Formula  Space group  Case  Functional  Remark  Result  lab value
wurtzite GaAs  -  +3.6% [0001]/[1-100] shear strain  TPSSh  -  calculated lowest direct band-gap energy E_dir 1.113 eV; median photon energy hν for optical transitions 4.398 eV  unstrained GaAs (zincblende, F-43m): band gap = 1.42 eV (300 K, spectroscopic ellipsometry)
Cd₂Sn₂AsSb₃  C2, #5  under biaxial strain of -2.25% in the (100) plane, other dimensions fixed  DFT-HSE06  -  calculated lowest direct band-gap energy E_dir 0.374 eV  -
barium hafnium lead oxide (BaHfPb₂O₆)  P4mm, #99  -  AM05  -  calculated lowest direct band-gap energy E_dir 1.118 eV  -
hafnium mercury sulfide (HfHgS₂)  R-3m, #166  -  B3PW91  -  calculated lowest direct band-gap energy E_dir 1.274 eV  -
NaSnCl3  Pm  on the lattice of CuSnCl3  DFT-HSE06  -  calculated lowest direct band-gap energy E_dir 4.268 eV  -
MgAlInSiO₆  R3, #146  -  DFT-r2SCAN  -  calculated lowest direct band-gap energy E_dir 4.480 eV  -
magnesium mercury zinc telluride (MgHgZn₂Te₄)  Amm2, #38  +2% equibiaxial strain in (010)  MN12-SX  -  calculated lowest direct band-gap energy E_dir 1.149 eV  -
beta-GaSe  P6₃/mmc, #194  [0001] axis strained uniaxially by -1%  TASK  -  calculated lowest direct band-gap energy E_dir 2.252 eV  unstrained GaSe (P63/mmc): smallest direct gap = 1.97 eV (powder, diffuse reflectance)
Mg₂CdS₂Te  Cmc2₁, #36  -  CAM-B3LYP  -  calculated lowest direct band-gap energy E_dir 5.852 eV  -
B2NP  Pmn21  -  DFT-HSE06  -  calculated lowest direct band-gap energy E_dir 1.567 eV; direction-averaged hole mass mh (harmonic mean) 0.348 mₑ  -
Be₃Zn₃S₄Te₂  P3m1, #156  -0.75% equibiaxial strain in (0001)  r2SCANh  -  calculated lowest direct band-gap energy E_dir 2.418 eV  -
GeSnSTe  R3m, #160  -  DFT-PBEsol  -  calculated lowest direct band-gap energy E_dir 0.249 eV  -
Hf₄ZrS₈Te₂  C2/m, #12  at a pressure of 0.5 GPa  HSE06+D3(BJ)  -  calculated lowest direct band-gap energy E_dir 0.497 eV  -
AlGaN2  P3m1  at 3 GPa  DFT-HSE06  -  calculated lowest direct band-gap energy E_dir 4.344 eV  -
HgInTeI  P3m1, #156  -1.6% equibiaxial strain in (0001)  HSE06+D3  -  calculated lowest direct band-gap energy E_dir 1.712 eV; direction-averaged hole mass mh (harmonic mean) 0.382 mₑ; total energy per atom referenced to zero strain 2.402 meV/atom; mean biaxial stress (tension positive) -0.800 GPa  -
ZnSiO3  Pnma  -  DFT-HSE06  -  calculated lowest direct band-gap energy E_dir 5.827 eV; median photon energy hν for optical transitions 14.17 eV  -
sodium lithium zinc telluride (NaLiZnTe₂)  P3m1, #156  -1.5% equibiaxial strain in (0001)  ωB97X  -  calculated lowest direct band-gap energy E_dir 6.036 eV  -
SnGe4S3Te2  R3m  +2.4% biaxial strain in the (0001) plane, other dimensions held  DFT-HSE06  -  calculated lowest direct band-gap energy E_dir 1.045 eV  -
CuBSi₄N₄  P-43m, #215  -  CAM-B3LYP  -  calculated lowest direct band-gap energy E_dir 3.791 eV  -
cadmium mercury oxide (Cd₃Hg₅O₈)  P1, #1  at a pressure of 4 GPa  GW (G0W0 from r2SCAN)  -  calculated lowest direct band-gap energy E_dir 1.453 eV  -
SiSn  P3m1, #156  under biaxial strain of -2.25% in the (0001) plane, other dimensions fixed  DFT-HSE06  -  calculated lowest direct band-gap energy E_dir 1.361 eV  -
BaSrCoVO₆  F-43m, #216  -  DFT-HSE06  -  calculated lowest direct band-gap energy E_dir 2.635 eV  -
GeBiSe  C2/m, #12  -  B3PW91  doubtful  calculated lowest direct band-gap energy E_dir 0.945 eV  -
TlLiZnS2  I-4m2  -  DFT-PBEsol  -  calculated lowest direct band-gap energy E_dir 1.758 eV  -